Au5 Ge1 (No. 12); hybrid DFT (HSE06) (remark: doubtful: it relaxed to a cell whose proportions differ from the given one's by over 8%); volume 18 Å³ per atom
Si2SnGe (Cc), -2% uniaxial strain along [001]; hybrid DFT (HSE06); computed band gap 0.8 eV
C4 Hf2 Mo1 Si1 (No. 156); hybrid DFT (HSE06); average DOS within approximately ±0.2 eV of the Fermi level 0.197 states/eV per atom; G_VRH 33.27 GPa; VRH Young's modulus 94.26 GPa; elastic stiffness c11 278.1 GPa; elastic stiffness c12 136.9 GPa; elastic stiffness c13 126.9 GPa
Cd3 Mg2 O5 (No. 139), lattice fixed to that of Mg2Zn3O5; hybrid DFT (HSE06); computed band gap 2.0 eV
Al2 As1 In1 P2 (No. 119); DFT-PBEsol; minimum optical phonon frequency ω_min at the Γ point (imaginary modes negative) 77.36 cm-1; mean clamped-ion dielectric constant 9.534; static refractive index n(0) averaged over directions 3.088
Ni1 Si1 Ta1 (No. 216); DFT (r2SCAN); length of lattice vector a 5.630 Å; ρ 9.967 g/cc; mean NN distance 2.438 Å; shortest Ni–X distance (X in the first shell) 2.438 Å; d_max from Ni to its first coordination shell 2.438 Å
VPd2Au (P4/mmm); hybrid DFT (HSE06); compression modulus 178 GPa
Ag1 In1 Mn1 Te3 (No. 1), -3% biaxial strain parallel to (100); hybrid DFT (HSE06); magnetic moment 0.0 μ_B/atom
Cd1 Te2 Zn1 (No. 156); PET-OMAD-S (machine-learned potential); mean phonon thermal conductivity κ_ph at a temperature of 300 K 3.510 W/m·K; basal-plane (⊥ c) lattice thermal conductivity at T = 300 K 3.635 W/m·K; phonon thermal conductivity along the c-axis at 300 K 3.259 W/m·K; isotropic average of the lattice thermal conductivity tensor at 300 K in the absence of isotopic disorder 3.582 W/m·K; vs measured: Cd0.5Zn0.5Te (alloy, F-43m): thermal conductivity 2.473 W/(m K) (295 K, photopyroelectric diffusivity and effusivity)
Li1 Na1 O4 Si1 Sr1 (No. 82), -2% biaxial strain parallel to (001); DFT-PBEsol; E(ε) − E(0) 4.216 meV atom⁻¹; average of the two in-plane principal stresses (tension taken as positive) -2.800 GPa
Cr2 Li3 Mo1 O6 (No. 12); optB86b-vdW (remark: doubtful); maximum spin magnetic moment on a single atom 2.466 μB
hafnium zirconate (No. 65), +1% biaxial strain parallel to (100); DFT-PBEsol; E(ε) − E(0) 4.102 meV atom⁻¹; average of the two in-plane principal stresses (tension taken as positive) 5.372 GPa